Simulation summary

- AlGaInP₃ in Cm, -3% uniaxial strain along [010]: SevenNet-0 (machine-learned potential) volume per atom 22.2 Å³ per atom
- rutile WO2 in P42/mnm, +2.4% biaxial strain in the (001) plane, other dimensions held: GGA-PBEsol mean in-plane stress σ_∥ (positive = tensile) 17.14 GPa
- Cs₂H₆Pt in Fm3̄m: GGA-PBEsol ε_s 5.8
- K2AuAlI6 in P4/mmm: GGA-PBE volume per atom 39.5 Å³ per atom
- MoNbS₄ in P6̄m2, +1.5% uniaxial strain along [11-20]: GFN1-xTB (tight binding) volume per atom 17.2 Å³ per atom
- LiS₆SbTi₂ in R3, +1.5% uniaxial strain along [0001]: GGA-PBE average electron effective mass 1.07 m0
- Mn3GaN in Pm-3m, +1.6% biaxial strain in the (001) plane: GGA-PBEsol ρ 7.791 g/cm3, avg. NN distance r_NN 2.026 Å, smallest first-neighbour distance of nitrogen 1.848 Å, maximum first-shell N–neighbour separation r_max 1.893 Å, strain component in the direction normal to (001) -0.792 %
- Ge₃N₄ in I4̄3d: PET-OMAD-S (machine-learned potential) volume per atom 11.3 Å³ per atom
- Ba₂O₃ in I4₁md: PBE+D3 elastic modulus C33 110.5 GPa, elastic modulus C44 18.52 GPa, Hill-averaged Poisson ratio 0.312, v_L (polycrystal) 4.060 km/s, polycrystalline shear wave velocity 2.123 km/s, Debye temperature (elastic) 262.0 K
- AsB, two-dimensional (2D) nanosheet: GGA-PBE formation energy from the elements 0.37 eV/atom
- ZB AsGa: GW (G0W0 from PBE) calculated E_g (direct) 1.324 eV [expt.: band gap 1.4 eV (300 K)]
- sulphotsumoite (Bi₃STe₂): r2SCAN+rVV10 (remark: doubtful: it includes the strain energy of another functional's geometry) formation energy from the elements -0.24 eV/atom
- AlC₄Nb₆Si in P6̄m2: MACE-MPA-0 (machine-learned potential) bulk modulus B 220 GPa
- Ca3PbF8 in P4/mmm, +1.8% shear strain between [110] and [001]: r²SCAN average electron effective mass 1.29 m0
- corundum-type Ga₂O₃, +2.4% uniaxial strain along [11-20]: GFN1-xTB (tight binding) volume per atom 10.5 Å³ per atom [expt.: unstrained Ga2O3 (C2/m): volume 10.44 Å³/atom (273 K, diffraction)]
- NbS₂Se₂W in P6̄m2: optB88-vdW formation energy from the elements -0.90 eV/atom